According to DSH, HfPbO4 (Pmmm) has a calculated energy gap of 2.62 eV. According to HSEsol, tetragonal In₃PtCe (I4mm, No. 107) has a calculated energy gap of 0.00 eV. At the PBE0+SOC level, rhombohedral Ga₂Tl₂Se₃Te (R3m, No. 160) (+1.6% (0001) biaxial strain) shows a calculated energy gap of 0.73 eV. At the TPSSh level, rhombohedral AuAg₃Se₂ (R32, No. 155) shows a calculated energy gap of 1.47 eV. In experiments on AuAg3Se2 (I4132), the band gap is 0.9 eV (powder, diffuse reflectance). According to DFT-PBEsol, orthorhombic GaCu₄Sc (Cmmm, No. 65) has a calculated energy gap of 0.00 eV. At the HSEsol level, orthorhombic Al₄Pt₂MoTi (Pmmm, No. 47) shows a calculated energy gap of 0.00 eV. At the DD-RSH-CAM level, orthorhombic Li₂RbCsBr₄ (Amm2, No. 38) shows a calculated energy gap of 7.57 eV. According to PBEsol0+SOC, monoclinic GaInPSb (Pm, No. 6) has a calculated energy gap of 0.98 eV. According to GW (G0W0 from PBE), tetragonal Al₂InP₂Sb (I4̄m2, No. 119) has a calculated energy gap of 1.60 eV. According to hybrid DFT (HSE06), cubic Ir₃Nb (Pm3̄m, No. 221) (uniaxial ε_[110] = +3%, ε⊥ = 0) has a calculated energy gap of 0.00 eV. At the WC level, tetragonal Ba₂LiNS (P4/mmm, No. 123) shows a calculated energy gap of 0.00 eV. According to WC, trigonal Ag₂CaS₂ (P3̄m1, No. 164) has a calculated energy gap of 0.69 eV. According to hybrid DFT (HSE06), rhombohedral TiBaO₃ (+2.4% biaxial strain parallel to (0001), zero out-of-plane strain) has a calculated energy gap of 4.14 eV. Measurements on unstrained TiBaO3 (tetragonal perovskite) find a band gap of 3.2 eV (approximate value). At the optB88-vdW level, Zr3NbC4 (Cmmm) shows a calculated energy gap of 0.00 eV. According to hybrid DFT (HSE06), rhombohedral Au₃Ba (R3̄m, No. 166) has a calculated energy gap of 0.00 eV. At the DFT-PBEsol level, monoclinic Pt₂Ni₂W (C2/m, No. 12) shows a calculated energy gap of 0.00 eV. According to PBEsol+DMFT, orthorhombic AlCuTi (Imma, No. 74) has a calculated energy gap of 0.00 eV. At the HSEsol level, monoclinic Cd₂ZnPt₆Rh₃ (C2/m, No. 12) shows a calculated energy gap of 0.00 eV. At the HISS level, Li2PdGa (F-43m) shows a calculated energy gap of 0.00 eV. At the hybrid DFT (HSE06) level, orthorhombic GaPtYCa (Amm2, No. 38) shows a calculated energy gap of 0.00 eV. According to r²SCAN+D3(BJ), CdZn4Se2Te3 (R3m) (on the lattice of CdZn4S2Te3) has a calculated energy gap of 1.25 eV. At the HSE03 level, tetragonal AlCdIr₂ (P4/mmm, No. 123) shows a calculated energy gap of 0.00 eV. According to DD-RSH-CAM, cubic OsYNaH₆ (F4̄3m, No. 216) has a calculated energy gap of 5.00 eV. According to hybrid DFT (HSE06), orthorhombic PtRb₂S₂ (Immm, No. 71) has a calculated energy gap of 2.39 eV.